DFT results

GaAlNSb (#156) was studied in PET-OMAD-S (machine-learned potential), where its cell volume per atom equals 17.5 Å³/atom.

Within r²SCAN, InGa3As3P (#160) is found to have a volumetric mass density of 5.119 g/cm³, a ⟨d_NN⟩ of 2.439 Å, a unit-cell edge length a of 4.050 Å, a lattice parameter c of 39.72 Å and an average of the 4 shortest interatomic distances from the P site of 2.474 Å.

Within r²SCAN, Hf2Mn2N (#65) (in the Hf2Ti2N lattice) is found to have a ⟨d_NN⟩ of 2.173 Å and an average first-shell bond length around the Mn site of 2.135 Å.

Cd5SSeTe3 (#160) was studied in r²SCAN, where its formation energy from the elements equals -0.61 eV/atom.

SnGe2C3Si2 (#1) ((001)-plane biaxial strain: +2.4%, cell clamped out of plane) was studied in r²SCAN, where its E(ε) − E(0) equals 16.20 meV/atom and its mean in-plane normal stress in the tension-positive convention equals 7.303 GPa.

Within HLE17, Hg5Se2Te3 (#71) is found to have a N(E) within ~0.2 eV of E_F of 0.540 states/eV per atom.

As2O5 (#194) was studied in rev-vdW-DF2, where its cell volume per atom equals 16.3 Å³/atom. In the lab, As2O5 (P212121) shows a volume of 12.07 Å³/atom (diffraction).

Within GLLB-SC, HgSiCl6 (#148) is found to have a conduction-band effective mass of 0.59 m0.

zinc blende SrO (#216) was studied in optB88-vdW (remark: doubtful), where its bulk modulus equals 68 GPa. Measurements on SrO (Fm-3m) find a bulk modulus of 90.6 GPa (isothermal, powder XRD compression).

AlB2-type MgB2 (P6/mmm) was studied in PBEsol (remark: doubtful), where its index of refraction n for 589 nm light equals 1.437.

BaCu2SiSe4 (#23) (+1.6% uniaxial deformation along [100]) was studied in HSE06, where its cell volume per atom equals 25.5 Å³/atom.

Within rev-vdW-DF2, Ta5S8 (C2/m) (+2.4% biaxial strain in the (100) plane) is found to have a N(E) within ~0.4 eV of E_F of 0.407 states/eV per atom, an E(ε) − E(0) of 15.19 meV/atom and a mean in-plane normal stress in the tension-positive convention of 5.516 GPa.